{"formula": "Mo", "sg": "Im-3m, #229", "xc": "revPBE+SOC", "D(E) averaged from about 0.2 eV below to about 0.2 eV above E_F [states/eV per atom]": 0.618, "average band velocity magnitude at E_F [10⁵ m/s]": 7.985}
{"formula": "Ti3ScN", "sg": "Pm-3m, #221", "case": "at 1.5 GPa", "xc": "PBEsol", "V/N [Å3/atom]": 14.7}
{"formula": "CaLa2FeO6", "sg": "R-3, #148", "xc": "PBEsol", "calculated energy gap [eV]": 0.00}
{"formula": "ScGaZnO4", "sg": "R3m, #160", "xc": "PET-OMat-S (machine-learned potential)", "V/N [Å3/atom]": 11.7}
{"formula": "β′-MgAg", "xc": "EAM (force field)", "C11 [GPa]": 72.97, "C12 [GPa]": 76.48, "C44 [GPa]": 50.65, "measured": "C11 = 83.8 GPa (single crystal, 300 K, ultrasonic pulse-echo), C12 = 56 GPa (B2, single crystal, 298 K), C44 = 48 GPa (B2, single crystal, 298 K)"}
{"formula": "cubic CsI", "xc": "PBE", "remark": "without LO-TO splitting", "highest optical phonon frequency at Γ [cm^-1]": 46, "measured": "highest zone-centre phonon = 63.7 cm⁻¹ (give or take 1.7)"}
{"formula": "VNb2CN2", "sg": "C2, #5", "xc": "PBEsol", "mean bond length between the V site and its 6 nearest neighbours [Å]": 2.171}
{"formula": "Ag3CrO3", "sg": "P4_2/mnm, #136", "xc": "PBE+U", "unit-cell parameter a [Å]": 9.599, "lattice parameter c [Å]": 4.365}
{"formula": "Cu2InGaO4", "sg": "P-3m1, #164", "case": "-2.4% uniaxial strain along [1-100]", "xc": "PBEsol", "V/N [Å3/atom]": 12.2}
{"formula": "SiO2", "sg": "Ima2, #46", "xc": "PET-OMat-S (machine-learned potential)", "V/N [Å3/atom]": 18.4, "measured": "SiO2 (P3121): volume = 12.58 Å³/atom (diffraction)"}
{"formula": "Ba2SbVO6", "sg": "P4/mmm, #123", "case": "spins ferromagnetic", "xc": "LDA+U", "remark": "doubtful: the average over energy may be far from the value at the Fermi level itself, and can even change the other way", "D(E) averaged from about 0.4 eV below to about 0.4 eV above E_F [states/eV per atom]": 0.175}
{"formula": "3R-NbSe2", "sg": "R3m, #160", "xc": "GFN1-xTB (tight binding)", "D(E) averaged from about 0.2 eV below to about 0.2 eV above E_F [states/eV per atom]": 1.485, "average band velocity magnitude at E_F [10⁵ m/s]": 1.232}
{"formula": "zinc-blende AlAs", "sg": "F-43m", "case": "+0.75% uniaxial strain along [111]", "xc": "MACE-MPA-0 (machine-learned potential)", "V/N [Å3/atom]": 23.5, "measured": "unstrained AlAs (F-43m): volume = 22.67 Å³/atom (diffraction)"}
{"formula": "K2HgTiTe4", "sg": "I-42m, #121", "case": "-1.5% biaxial strain in the (001) plane", "xc": "PBE", "E_strained − E_unstrained [meV/atom]": 1.877, "mean in-plane stress σ_∥ (positive = tensile) [GPa]": -0.548}
{"formula": "TaNbO4", "sg": "P-42_1m, #113", "xc": "PBEsol", "unit-cell parameter a [Å]": 4.927, "lattice parameter c [Å]": 5.771, "density [g/cm³]": 8.011, "average nearest-neighbour interatomic distance [Å]": 2.010}
{"formula": "Mo3ReS7Se", "sg": "P3m1", "case": "+2% biaxial strain in the (0001) plane", "xc": "PBE+D3(BJ)", "net spin moment [μB per atom]": 0.04}
{"formula": "PbSiS2F2", "sg": "Pmn2_1, #31", "xc": "LDA", "harmonic average of the effective mass of holes over crystal directions [m_0]": 1.353}
{"formula": "SnS", "case": "two-dimensional (2D) nanosheet, on the lattice of SnSe", "xc": "PBEsol", "CBM depth below vacuum [eV]": 3.53}
{"formula": "Ta2WRu", "sg": "P4/mmm, #123", "case": "+1.5% uniaxial strain along [110]", "xc": "PBEsol", "D(E) averaged from about 0.2 eV below to about 0.2 eV above E_F [states/eV per atom]": 0.448, "E_strained − E_unstrained [meV/atom]": 3.024, "uniaxial stress (+ tensile, − compressive) [GPa]": 4.050}
{"formula": "RhGe", "sg": "P6_3mc, #186", "xc": "PBEsol", "remark": "doubtful: it includes the strain energy of another functional's geometry", "formation enthalpy [eV/atom]": 0.10, "measured": "RhGe (Pnma): formation enthalpy = -110 kJ/mol (by direct synthesis calorimetry)"}
{"formula": "Sc2GaAlO6", "sg": "P-6m2, #187", "xc": "PBEsol", "unit-cell parameter a [Å]": 3.254, "lattice parameter c [Å]": 11.61, "density [g/cm³]": 4.408, "average nearest-neighbour interatomic distance [Å]": 1.939, "smallest first-neighbour distance of oxygen [Å]": 1.857, "maximum distance from O to its first-shell neighbors [Å]": 2.126}
{"formula": "CrPSe4", "case": "sheet", "xc": "PBEsol", "CBM depth below vacuum [eV]": 5.09}
{"formula": "Nb3VO8", "sg": "C222, #21", "xc": "PBEsol", "V/N [Å3/atom]": 11.3}
{"formula": "LiAg2Sn", "sg": "Fm-3m", "case": "on the lattice of LiPd2Sn", "xc": "r²SCAN", "calculated energy gap [eV]": 0.00}
{"formula": "InGaPAs", "sg": "P3m1, #156", "case": "at 4 GPa", "xc": "optB88-vdW", "remark": "without LO-TO splitting", "highest optical phonon frequency at Γ [cm^-1]": 331}
{"formula": "HfZr4V2N7", "sg": "Cm, #8", "xc": "PET-MAD-S 1.6 (machine-learned potential)", "remark": "without LO-TO splitting", "highest optical phonon frequency at Γ [cm^-1]": 567}
{"formula": "Ti3SiC4", "sg": "P-43m, #215", "xc": "SevenNet-l3i5 (machine-learned potential)", "Voigt–Reuss–Hill shear modulus [GPa]": 32.77, "isotropic Young's modulus in the Voigt–Reuss–Hill (VRH) scheme [GPa]": 92.17, "C11 [GPa]": 195.9, "C12 [GPa]": 148.1, "C44 [GPa]": 40.47, "Poisson's ratio from the Hill-averaged bulk and shear moduli": 0.406}
{"formula": "GeSi3O8", "sg": "C2, #5", "case": "-0.75% biaxial strain in the (001) plane", "xc": "PBE", "V/N [Å3/atom]": 15.1}
{"formula": "wurtzite ZnO", "case": "+3% biaxial strain in the (0001) plane, other dimensions held", "xc": "WC", "remark": "without LO-TO splitting", "highest optical phonon frequency at Γ [cm^-1]": 497, "measured": "unstrained ZnO (P63mc): highest zone-centre phonon = 551.7 cm⁻¹ (single crystal, 10 K, inelastic neutron scattering)"}
{"formula": "ε-InSe", "sg": "P-6m2", "xc": "optB88-vdW", "Voigt–Reuss–Hill shear modulus [GPa]": 13.11, "isotropic Young's modulus in the Voigt–Reuss–Hill (VRH) scheme [GPa]": 33.60, "relative energy vs. the P63/mmc polymorph [meV/atom]": -1.42, "Poisson's ratio from the Hill-averaged bulk and shear moduli": 0.281}
{"formula": "Hf2ZrWC4", "sg": "C2/m, #12", "xc": "PET-OMat-S (machine-learned potential)", "remark": "without LO-TO splitting", "highest optical phonon frequency at Γ [cm^-1]": 686}
{"formula": "V2Ir3Cu3", "sg": "P-4m2, #115", "case": "at 10 GPa", "xc": "BLYP", "D(E) averaged from about 0.2 eV below to about 0.2 eV above E_F [states/eV per atom]": 0.981}